Q: What does PBEsol give for B3 CaTe (external pressure of 1.5 GPa)?
A: The average electronic part of the relative permittivity is 4.382, the isotropically averaged refractive index n(λ → ∞) is 2.093 and the birefringence n$_∥$ − n$_⊥$ relative to the optic axis is 0.000.

Task: estimate the PET-OMat-S+D3(BJ) (machine-learned potential) result for Mg$_6$SeS$_5$ [P$\bar{6}$2m, no. 189].
Answer: average volume per atom 17.7 Å^3/atom

Q: What does PBEsol give for SrAu2Si2 [I4/mmm]?
A: The out-of-plane (c-axis) ρλ product is 11.95 10⁻¹⁶ Ω m².

Task: estimate the PET-MAD-S 1.6 (machine-learned potential) result for CdZnSSe [R3m, no. 160].
Answer: ΔH$_f$ -0.86 eV atom⁻¹

Task: estimate the PBEsol result for LiCaScF$_6$ [P3, no. 143] (remark: doubtful).
Answer: hole effective mass (harmonic mean over directions) 4.227 m0

Q: What does r²SCAN+SOC give for TiMoGe4 [F222]?
A: The average volume per atom is 15.5 Å^3/atom.

Q: What does rigid-ion Morse (force field) give for hexagonal delafossite ScCuO$_2$ (ε_[1$\bar{1}$00] = -3%, uniaxial)?
A: The average volume per atom is 12.5 Å^3/atom.
Experiment gives unstrained ScCuO2 (P63/mmc) a volume of 12.79 Å³/atom (300 K, diffraction).

Task: estimate the optB88-vdW result for Sn$_2$Ge$_3$SeTe$_4$ [R3m, no. 160].
Answer: calculated minimum direct band gap 0.541 eV

Task: estimate the PET-OMAD-S (machine-learned potential) result for Zr$_3$Pd$_4$Bi$_2$As$_2$ [I$\bar{4}$2m, no. 121].
Answer: average volume per atom 21.7 Å^3/atom

Q: What does r²SCAN give for Nb$_3$In [Cmcm, no. 63]?
A: The average volume per atom is 18.7 Å^3/atom.
When Nb3In (Pm-3n) is measured, the volume is 18.64 Å³/atom (diffraction).

Q: What does r²SCAN give for Al$_6$C$_3$Te$_2$S [C2, no. 5]?
A: The DOS near E$_F$ (about ±0.4 eV) is 0.159 states/eV per atom, the max. Γ phonon freq. (computed cell) is 662.9 cm-1 and the enthalpy of mixing ΔH$_{mix}$ from the P$\bar{4}$m2 end members Al$_2$CS and Al$_2$CTe is 32.23 meV per atom.

Task: estimate the PET-MAD-S 1.6 (machine-learned potential) result for Y$_2$In$_3$Ga$_3$N$_8$ [P3m1, no. 156].
Answer: wavenumber of the lowest-lying optical phonon at the Brillouin zone centre (negative if imaginary) 31.44 cm-1

Q: What does r²SCAN give for ReCu4In [F-43m] (on the lattice of MnCu4In)?
A: The wavenumber of the lowest-lying optical phonon at the Brillouin zone centre (negative if imaginary) is 68.75 cm-1.

Task: estimate the r²SCAN result for MoCo3 [I4/mmm] (remark: doubtful).
Answer: average volume per atom 11.5 Å^3/atom
Measurements on MoCo3 (P63/mmc) find a volume of 11.69 Å³/atom (diffraction).

Task: estimate the HSE06 result for Sc3AuIn2 [P4/mmm] (remark: doubtful: it relaxed to a cell whose proportions differ from the given one's by over 8%).
Answer: DOS near E$_F$ (about ±0.2 eV) 0.388 states/eV per atom, modulus of rigidity (Hill average) 36.93 GPa, isotropic Young's modulus in the Voigt–Reuss–Hill (VRH) scheme 96.12 GPa, C11 112.7 GPa, C12 68.07 GPa and C13 67.02 GPa

Q: What does LDA give for Hf$_2$PtSe$_3$Te$_3$ [Cm, no. 8] (remark: doubtful: it includes the strain energy of another functional's geometry)?
A: The ΔH$_f$ is -0.79 eV atom⁻¹.

Task: estimate the SCAN+rVV10 result for Au4ZrS4 [I-42m].
Answer: average volume per atom 21.9 Å^3/atom

Q: What does PBEsol give for SnCd2SSe2 [P3m1] (remark: without LO-TO splitting)?
A: The highest Γ-point phonon frequency is 206 cm-1.

Q: What does PBEsol give for Zn$_3$InAlSe$_5$S [R3, no. 146]?
A: The ΔH$_f$ is -0.68 eV atom⁻¹.

Q: What does PBEsol give for AlSc$_2$Zr [P4/mmm, no. 123] (remark: without LO-TO splitting)?
A: The highest Γ-point phonon frequency is 270 cm-1.

Q: What does GW (G0W0@HSE06) give for Zn$_5$Se$_3$STe [Cm, no. 8] (+2% equibiaxial strain in (001), other strain components zero)?
A: The calculated minimum direct band gap is 2.444 eV.

Q: What does r²SCAN give for Al$_5$N$_2$P$_2$Sb [R3m, no. 160]?
A: The wavenumber of the lowest-lying optical phonon at the Brillouin zone centre (negative if imaginary) is 51.82 cm-1.

Task: estimate the PBEsol result for CsSbI6 [R-3m].
Answer: average volume per atom 42.3 Å^3/atom

Q: What does r²SCAN give for zinc-blende GaSb?
A: The κ$_l$,avg (300 K) is 38.05 W/mK and the isotopically pure lattice thermal conductivity κ$_{pure}$ at 300 K, averaged over x, y and z is 39.04 W/mK.
Experiment gives it a thermal conductivity of 0.32 W/(cm K) (zincblende, single crystal, 300 K).